## interstitially incorporated Cu in amorphous Ru70Ta30, initially placed in the largest voids and relaxed, averaged over sites
r²SCAN results
remark: this method missed its lab check; a learned potential made the glass; single hops understate the barrier to diffusion
lowest single-hop migration barrier: 1.37 eV

## hydroxylated (101) face of α-cristobalite SiO2 with 4.9 OH nm⁻² present as single silanols, band of the O-H stretch of OH bonded to Hf and Si (one mode per cell) at the reacting site before the step Hf-O-H* + HfCl4 → Hf-O-HfCl3* + HCl (earlier: HfCl4 binds at O-H and loses Cl as HCl, then H2O replaces the grafted group's Cl with OH, releasing HCl (three times)), lateral cell size 1.6 nm²
GGA-PBEsol results
mean bond length ⟨r⟩ of the stretching bonds: 0.982 angstrom

## zinc-blende InP (F-43m), interstitial H next to interstitial H, in its lowest form at each charge
HSE results
remark: the pair may not be bound
Ω_rel for q = +2 with EF at the valence-band maximum: 29.5 Å^3
relaxation volume for q = +2, EF at the CBM: 57.9 Å^3
minimum dE_f/dε over defect orientations for biaxial tensile strain in the (001) plane, q = +2, EF at the VBM: -131 meV/%
upper bound over defect orientations of the formation energy change per unit tensile biaxial strain in the (001) plane, charge +2, Fermi level at VBM: -98 meV/%
dE_f/dε for uniaxial stress ∥ [110] (ε > 0 in tension, q = +2, EF = E_VBM, min. over orientations): -88 meV/%
max ∂E_form/∂ε for [110] uniaxial stress, tension positive, maximum taken over orientations, charge state q = +2, εF = VBM: -37 meV/%

## Si-terminated ZrSi2(021) surface with one Si atom at 5.3 Å depth replaced by Sb, axes c < a < b
rev-vdW-DF2 results
signed vertical distance of Sb above the clean slab's top atoms: -5.23 angstrom
distance of Sb from the ideal lattice position: 0.06 angstrom
shortest d(Sb–Si): 2.75 angstrom
shortest d(Sb–Zr): 2.85 angstrom
Bader effective charge of Sb: -0.48 e
largest host-lattice atomic displacement u_max: 0.20 angstrom

## amorphous Al2O3 with 7.2 OH/nm², reaction [C6H4N3]* + MoO2Cl2 → Cl* + [C6H4N3]MoO2Cl at a full inhibitor layer of benzotriazole (bound by benzotriazole + OH* → C6H4N3* + H2O; 3.6 per nm²), lateral cell area: 1.11 nm²
HSE06-D3(BJ)//r²SCAN+rVV10 results
remark: not checked against measurements; one patch of a glass that a learned potential made; the slab has a lower form
E(adsorbed products) − E(separated reactants): -0.30 eV
ΔE, separated reactants → separated products: 0.84 eV

## IF2⁺ formation from gas-phase IF3 (e⁻ + IF3 → IF2⁺ + F + 2e⁻)
PBE0-D3(BJ)//ωB97X-D3(BJ) results
remark: not checked against measurements
0 K thermochemical limit for the reaction: 12.83 eV

## Se-substitutional Ti in freestanding ML 2H-WSe2
rev-vdW-DF2 results
equilibrium charge state at midgap: 0.00 e

## amorphous indium-gallium oxide (1:2 In:Ga), O atom (bonded to 2 In and 1 Ga; 3.75 Å from the defect) at an O vacancy holding two H (charge +2; as one H on metal and a hydroxyl; the missing O was bonded to 1 In and 2 Ga; nearest metals Ga at 1.8 Å, In at 2.1 Å, Ga at 2.2 Å, In at 3.3 Å and Ga at 3.6 Å)
LAK on r²SCAN geometries results
remark: such values missed their lab check; a learned potential made the glass; the structure isn't a minimum in HSE06
C_Q(¹⁷O): 4.58 MHz

## ferroelectric o-phase (Pca21) Hf0.5Zr0.5O2 (001) layer between two grounded W (110) contacts, 8 cation planes thick, ordered alloy, bcc W strained to fit the film, abrupt single-domain model, polarization counted from cubic fluorite, with 1 O removed for each outermost cation at its top interface, polarized away from the top interface
TASK on r²SCAN+rVV10 geometries results
remark: not checked against measurements
ΔΦBn (top interface, vs. stoichiometric interface): -0.13 eV

## tetragonal P42/nmc phase of HfO2 with 12.5% Ce on cation sites, the dopants filling neighbouring cation planes one after another, planes normal to the polar phase's b axis, fully relaxed Hf28Ce4O64 supercell
GGA-PBEsol results
remark: not checked against measurements
average ion-clamped dielectric constant ε∞: 5.54

## bare (100)-oriented TiN surface, recoil ejection of N from the surface, kick 50° from the outward normal at a random open azimuth to the N atom, which has 5 N-Ti bonds to the surface and is outermost, 0.71 nm² cell at 0 K, one trajectory after a recoil of 12.61 eV
r²SCAN molecular dynamics results
force on nitrogen directed back towards the surface at 6.34 fs: 0.25 eV/Å
force on nitrogen directed back towards the surface at 12.65 fs: 0.63 eV/Å
force on nitrogen directed back towards the surface at 18.67 fs: 3.15 eV/Å
force on nitrogen directed back towards the surface at 26.6 fs: 2.89 eV/Å
force on nitrogen directed back towards the surface at 37.5 fs: 1.35 eV/Å
force on nitrogen directed back towards the surface at 51.65 fs: 0.44 eV/Å

## SiO2 on the (001) surface of Si0.75Ge0.25 constrained in plane to the silicon lattice, Si atom (bonded to 3 O at 1.63 to 1.64 Å and 1 Si at 2.27 Å; 1.1 Å from the defect's centre; 0.3 Å into the Si0.75Ge0.25 from the interface) at a regular Si-Si bond (charge 0; 1.4 Å into the Si0.75Ge0.25 from the interface) in a stack
HSE06 ΔSCF results
remark: atoms' shifts narrowly missed their lab check; one small model of the interface; the alloy is an ordered stand-in; atoms move off their sites; the frozen core made Si's shifts 12% too large in test molecules
Si 2p binding energy shift with respect to the same atom without the defect: 1.14 eV

## Si3Ge (P-4m2) containing 1.5×10²¹ Sb atoms/cm³ in place of 12.5% of the Ge atoms, long-range-ordered alloy, regularly spaced neutral dopants, constrained to the pristine r2SCAN cell, no SO coupling
HSE06 on r²SCAN geometries results
remark: not checked against measurements
number of conduction electrons per impurity atom: 1
theoretical EC − EV of the undoped host: 0.905 eV

## five-coordinate site of ScF3(100), reaction Sc* + F* + Sn(acac)2(g) → Sc(acac)* + SnF(acac)(g) at a top Sc atom (originally bonded to 5 F), lateral cell area of 1.62 nm²
ωB97M-V//r²SCAN+rVV10 results
remark: not checked against measurements
ligand uptake energy (negative = exothermic): -1.14 eV

## amorphous InGaZnO4 with 6.9 OH per nm², surface Zn atom (bonded to 4 O; 2.6 Å below the adsorbate-free surface's top heavy atom) beside intact adsorbed ZnCl2, coverage 0.86 per nm²
r²SCAN ΔSCF on r²SCAN+rVV10 geometries results
remark: its lab check passed, but had no case like this; one small patch, and a learned potential made the glass; the surface is metastable, as it has a lower form; a bond of the surface opens
Zn 2p3/2 binding energy shift relative to the substrate peak: 0.04 eV
initial-state contribution to the Zn 2p3/2 core-level shift relative to the substrate peak: -0.18 eV
relaxation contribution to the Zn 2p3/2 chemical shift with respect to the substrate peak: 0.22 eV

## 3C-SiC, nearest-neighbor v_Si–O_C pair, 3C polytype, charge +1, spin 3/2, about C3v symmetry, nucleus: C with 3 Si at 1.84 to 1.85 Å, with the most spin, mean of 3 alike
r²SCAN on HSE06 geometries results
remark: a state with opposed spins is lower; not HSE06's ground state; in a test radical the isotropic part was over 25% off the all-electron value
carbon-13 contact hyperfine coupling: 52.4 MHz
dipolar part of the ¹³C hyperfine interaction, (A∥ − A_iso)/2: 21.8 MHz

## wurtzite GaN with Mg on 25% of the cation sites and Sn on 25% of the cation sites, stress-free, one quasi-random Ga24Mg12Sn12N48 cell, single domain
HSE results
remark: not checked against measurements
C11: 282 GPa
C12: 113 GPa
C13: 90 GPa
C33: 287 GPa
C44: 78 GPa

## bond scission in SiHN(C(CH3)(NCH(CH3)2))(CH(CH3)2)* giving iPr-amd* + SiH* on CoSi(100) with mixed Co/Si termination, iPr-amd: N,N'-diisopropylacetamidinate
optB88-vdW//rev-vdW-DF2 results
remark: not checked against measurements
ΔE_rxn (species adsorbed separately): -0.21 eV

## I2 adsorbed on Si-terminated TaSi2(10-12)
rev-vdW-DF2 results
shortest adsorbate-to-substrate I–Si bond distance: 2.87 angstrom
r(I–I) within the adsorbate: 2.91 angstrom

## Si2ON2 (Cmc21), Ni_i
HSE results
remark: a lower state may be missing; this method missed its lab check
highest stable defect charge state: 2 e
lowest stable charge state q: -2 e

## first transition state in the aqueous oxidation of the Si-Ge bond of Si(OSiH3)3-GeH3 (a cluster model of SiGe under its native oxide) by H2O2, 3 further explicit waters, etchant at 1 mol/L, multistep oxidation; at this point: Si-O forms and 4 H transfers
B3LYP-D4/C-PCM results
silicon–germanium separation along the bond to the leaving group: 2.406 angstrom
imag. freq. (abs. value): 354 cm^-1
Si-O distance (forming bond): 1.788 angstrom
angle between the incoming and leaving groups at the reaction center: 86 °

## t-Hf0.5Zr0.5O2 (100) slab in vacuum (P42/nmc, 8 cation layers), uncapped, strained +1.5% along both in-plane axes, Hf and Zr each occupying every other cation plane, face indexed on a 3.6 × 3.6 × 5.2 Å lattice
one-shot HSE06 on r²SCAN+rVV10 orbitals and geometries results
remark: not checked against measurements; the film left that phase as it relaxed, and what it became depends on the search
slab excess energy over the equally strained bulk, divided by the combined area of both faces: 1.169 J/m²
formation energy from unstrained monoclinic (P21/c) bulk: 485.9 meV per cation

## interstitially incorporated Ru in amorphous Al2SiO5, q = +1 e, averaged over the simulation cells
r²SCAN+rVV10 on r²SCAN geometries results
remark: not checked against measurements; a learned potential made the glass
energy barrier to migrate 10 Å from the most stable site: 1.96 eV

## IrSi (Pnma), (011) surface, outer planes as cut: Ir2/Ir2/Si2/Si2 at depths of 0.0/0.3/1.1/2.1 Å, axes: 5.6 × 3.3 × 6.3 Å
RPBE//rev-vdW-DF2 results
remark: not checked against measurements
work function φ: 4.91 eV
experiment: IrSi (Pnma): work function 5.08 eV (photoemission in UHV)